* ordered MoSe1.5Te0.5 (P3m1, #156), neutral vacant Mo site (next to 3 Se and 3 Te), 24-atom host supercell: PBE+D3(BJ) (remark: doubtful: the moment doesn't fit the electron count, so bands are partly filled on this k-mesh) calculated HOMO-LUMO gap 0.000 eV
* SbNbS4 (P2/m, #10), 2D slab, N = 2 layers: r2SCAN+D3(BJ)-ATM+SOC calculated band gap 0.00 eV
* ordered Sn0.5Ge0.5O2 (I4_1md, #109), neutral vacant O site (next to 1 Ge and 2 Sn), 36-atom cell, μi = μi(pure element): SevenNet-l3i5 (machine-learned potential) defect formation energy 3.92 eV
* intermetallic PtNi2Cu2Al5 (P3m1, #156): SevenNet-l3i5 (machine-learned potential) (remark: without LO-TO splitting) ω_max(Γ) 380 cm^-1
* SrCaTi2O6 (strontium calcium titanium oxide) (I-42m, #121), (100) surface, 8.1-Å-thick slab: PBE IP 6.26 eV
* B3NP2(100) surface (Imm2, #44), 9.0-Å-thick slab: PBEsol conduction band minimum below the vacuum level 4.66 eV
* InGaAsSb (P3m1), (11-20) surface, 6.4 Å film: B3LYP calculated minimum vertical band gap 2.014 eV
* tetragonal GaAgS2(110) surface, 8.0-Å-thick slab: r²SCAN surface formation energy 0.45 J m⁻²
* C (R-3m, #166), 2D slab, N = 3 layers: rev-vdW-DF2 work function Φ 4.46 eV; vs observed: C (graphene): work function 4.5 eV (monolayer, undoped)
* stishovite (SiO2), (110) surface, 14.7-Å-thick slab: HSE06@PBE calculated band gap 5.93 eV; vs observed: bulk SiO2 (P42/mnm): optical gap 8.75 eV (single crystal, 290 K, optical absorption threshold)
* Al2Ga4P3Sb3 (Cm, #8): PBEsol (remark: doubtful: it includes the strain energy of another functional's geometry) formation enthalpy -0.23 eV/atom
* NbVO5 (niobium vanadium oxide) (Cm, #8), (010) surface, 3.7-Å-thick slab: PBE0+D3(BJ)-ATM calculated minimum vertical band gap 4.653 eV
* HfZrTiN3 (hafnium zirconium titanium nitride) (Imm2, #44), (010) surface, 8.9-Å-thick slab: PBEsol density of electronic states g(E) within roughly 0.2 eV on either side of the Fermi level 0.450 states/eV per atom
* GaAlO3 (gallium aluminum oxide) (R3c, #161), Ga-site Hg, 1-in-8 replacement: PBEsol total spin magnetic moment of the cell 1 Bohr magnetons, maximum site-projected spin moment 0.164 Bohr magnetons
* BC2N (P222_1, #17), neutral vacant N site, 64-atom simulation cell, -0.8% equibiaxial strain parallel to (010): PBEsol calculated width of the largest electronic gap close to EF 1.133 eV, calculated HOMO-LUMO gap 0.248 eV; vs observed: undoped BC2N (phase not stated): band gap 2.1 eV (indirect, high-resolution EELS)
* AlAs, (10-10) film, about 14 Å thick: HSE06 calculated band gap 2.11 eV
* Zn2CdS2Se (P3m1, #156), neutral vacant S site (next to 1 Cd and 3 Zn), 24-atom cell, μi = μi(pure element): PBE defect formation energy 3.71 eV
* intermetallic TiWAl3Sn (Fdd2, #43): PET-OMAD-S (machine-learned potential) θD from the mean sound velocity 341.4 K
* BiSb3S3Te3 (Cm, #8), 2D slab, 1 layer thick: LDA (remark: doubtful) IP 5.40 eV
* ScInN2 (Cmmm), (010) surface, 4.6 Å film: PBE avg. NN distance rNN 2.205 Å, geometric slab thickness excluding atomic radii 2.404 Å, closest atom–atom distance 2.100 Å
* RuNbO4 (Cmmm), (100) surface, 6.5 Å film: PBEsol work function Φ 5.06 eV
* intermetallic CaAg(100) surface (Cmcm, #63), 4.1-Å-thick slab: PBE+D3(BJ) calculated band gap 0.00 eV
* intermetallic W3Ag (P2/m, #10), neutral vacant W site (site 2 of 2), 24-atom simulation cell, Ag-rich chemical potentials: PBE defect formation energy 2.56 eV
* TlGeI3 (Cmcm), neutral I vacancy (site 2 of 2), 30-atom cell: PBE (remark: doubtful) total spin magnetic moment of the cell 0.250 Bohr magnetons, maximum site-projected spin moment 0.019 Bohr magnetons
* Si3GeSn2 (Imm2): HSE06 calculated band gap 0.73 eV
* MoW2GeSi5 (Cm, #8): PBE (remark: doubtful: it includes the strain energy of another functional's geometry) formation enthalpy -0.25 eV/atom
* CoNiSi4 (cobalt nickel silicide) (C2/m, #12), (001) surface, 19.2-Å-thick slab: LDA avg. NN distance rNN 2.274 Å, geometric slab thickness excluding atomic radii 18.24 Å, closest atom–atom distance 2.236 Å
* CdMnZnTe3 (cadmium manganese zinc telluride) (Imm2, #44): PET-OMat-S (machine-learned potential) volume 32.5 A^3/atom
* ordered In0.5Ga0.5N(11-20) surface (P3m1, #156), 10.1-Å-thick slab: HSE06@PBE calculated band gap 1.66 eV; vs observed: In0.5Ga0.5N (alloy, wurtzite, P63mc): band gap 1.75 eV (film, 295 K, optical absorption)
* Sn2S3Se (Cm), sheet, 1 layer: PBE+D3 calculated minimum vertical band gap 1.243 eV
* MnAsPO6 (P312, #149): PBE magnetic moment 0.56 Bohr magnetons per atom
* cubic TiC(001) surface, 8.6-Å-thick slab: PW91 density of electronic states g(E) within roughly 0.2 eV on either side of the Fermi level 0.161 states/eV per atom